With DFT-r2SCAN, we obtain for Si5Ge (P3m1) a calculated E$_{g}$ of 0.73 eV.
Calculations on SrNbO2 (C2/m) (on the lattice of SrVO2) with PBEsol+DMFT yield a calculated E$_{g}$ of 0.00 eV.
Calculations on IrSnSe4 (C2/m) (+1.6% biaxial strain in the (100) plane) with vdW-DF-cx yield a calculated E$_{g}$ of 0.00 eV.
Calculations on trigonal Be$_{3}$Cd$_{3}$S$_{2}$Se$_{4}$ (#156) with DFT-HSE06 yield a calculated E$_{g}$ of 2.07 eV.
With DFT-PBEsol, we obtain for monoclinic ZnAg$_{3}$La (#8) a calculated E$_{g}$ of 0.00 eV.
Calculations on orthorhombic Al$_{2}$InN$_{3}$ (#44) (biaxial ε$_{∥}$ = +3.6%, (001) plane) with GLLB-SC yield a calculated E$_{g}$ of 3.17 eV.
With DFT-HSE06, we obtain for double perovskite WCa$_{3}$O$_{6}$ (biaxial ε$_{∥}$ = +2.4%, (100) plane) a calculated E$_{g}$ of 4.73 eV. When unstrained WCa3O6 (P21/c) is measured, the band gap is 3.6 eV (powder, diffuse reflectance).
With DFT-PBEsol, we obtain for tetragonal CdAgRbTe$_{2}$ (#119) a calculated E$_{g}$ of 0.85 eV.
Calculations on monoclinic Rh$_{10}$ScZr (#12) (-0.75% uniaxial deformation along [100]) with DFT-HSE06 yield a calculated E$_{g}$ of 0.00 eV.
Calculations on cubic CdAu$_{2}$Ti (#225) with DFT-HSE06 yield a calculated E$_{g}$ of 0.00 eV.
Calculations on orthorhombic AlAgTe$_{2}$ (#31) (biaxial ε$_{∥}$ = -1.6%, (100) plane) with DFT-r2SCAN yield a calculated E$_{g}$ of 0.36 eV. When unstrained AlAgTe2 (I-42d) is measured, the band gap is 2.27 eV.
With HLE17, we obtain for rhombohedral Al$_{3}$GaBAs$_{5}$ (#160) a calculated E$_{g}$ of 0.34 eV.
With GW (G₀W₀@r2SCAN), we obtain for monoclinic CdCu$_{2}$GeSe$_{3}$Te (#8) a calculated E$_{g}$ of 0.31 eV.
Calculations on monoclinic IrCdRbBr$_{4}$Cl$_{2}$ (#5) (biaxial ε$_{∥}$ = +2.4%, (100) plane) with DFT-HSE06 yield a calculated E$_{g}$ of 3.30 eV.
Calculations on rhombohedral ordered Mg$_{0.5}$Hg$_{0.5}$O (#166) (at p = 16 GPa) with DFT-HSE06 yield a calculated E$_{g}$ of 2.81 eV.
Calculations on InGaN2 (R-3m) (+0.8% biaxial strain in the (10-10) plane) with r2SCANh yield a calculated E$_{g}$ of 1.65 eV. As measured, In0.5Ga0.5N (alloy, wurtzite, P63mc) has a band gap of 1.75 eV (film, 295 K, optical absorption).
Calculations on trigonal Pd$_{2}$LaBaP$_{2}$ (#164) (at p = 3 GPa) with DFT-r2SCAN yield a calculated E$_{g}$ of 0.00 eV.
Calculations on tetragonal Al$_{2}$GaAs$_{2}$Sb (#119) with DFT-HSE06 yield a calculated E$_{g}$ of 1.71 eV.
With HISS, we obtain for WO3 (Pbcm) a calculated E$_{g}$ of 3.31 eV. In the lab, WO3 (phase not stated) shows a band gap of 2.7 eV (indirect, approximate).
With DFT-HSE06, we obtain for rhombohedral Cd$_{3}$ZnS$_{2}$Se$_{2}$ (#160) a calculated E$_{g}$ of 0.43 eV.
Calculations on monoclinic PtZrHf$_{2}$S$_{8}$ (#12) with LC-ωPBE yield a calculated E$_{g}$ of 5.97 eV.
Calculations on CsGaAsH (P3m1) with DFT-HSE06 yield a calculated E$_{g}$ of 1.68 eV.
With evGW0@r2SCAN, we obtain for monoclinic Sr$_{6}$SSe$_{3}$Te$_{2}$ (#12) a calculated E$_{g}$ of 3.30 eV.
Calculations on zircon-type VLuO$_{4}$ (at p = 6 GPa) with DFT (LDA) yield a calculated E$_{g}$ of 2.99 eV. In experiments on VLuO4 (I41/amd) at ambient pressure, the band gap is 3.87 eV (luminescence excitation spectra).